DFT results

According to MACE-MPA-0 (machine-learned potential), Co4MoTi [F-43m] (+1.5% [111] uniaxial strain) has a volume of 12 A^3/atom.
According to SCAN, IrCo2 [I4/mmm] (10 GPa) has an average DOS within approximately ±0.4 eV of the Fermi level of 1.025 states/eV per atom and a largest local magnetic moment (spin contribution) of 1.829 Bohr magnetons.
At the DFT-r2SCAN level, SnInAg9Au [P4mm] (+2% [001] uniaxial strain) shows an average DOS within approximately ±0.4 eV of the Fermi level of 0.284 states/eV per atom, a strain energy per atom of 1.301 meV/atom and a stress along the uniaxial loading direction (positive for tension) of 0.766 GPa.
According to SevenNet-0 (machine-learned potential), Pb2ZrTiO6 [I4mm] (remark: without LO-TO splitting) has a highest-frequency Γ mode without LO–TO splitting of 765 cm-1.
According to DFT-r2SCAN, a nanosheet of GeSb2Te4 (remark: doubtful) has a valence band maximum below the vacuum level of 4.7 eV.
At the DFT-PBEsol level, Ni2NbHf [P4/mmm] (remark: without LO-TO splitting) shows a highest-frequency Γ mode without LO–TO splitting of 199 cm-1.
At the GW (G₀W₀@PBE) level, SnGeO4 [Cmmm] shows a calculated E_g^dir of 2.762 eV.
According to DFT-PBEsol, CLYC (YLiCs2Cl6) has a calculated bandgap of 4.8 eV. In the lab, it shows a band gap of 7.5 eV (estimate from optical spectroscopy).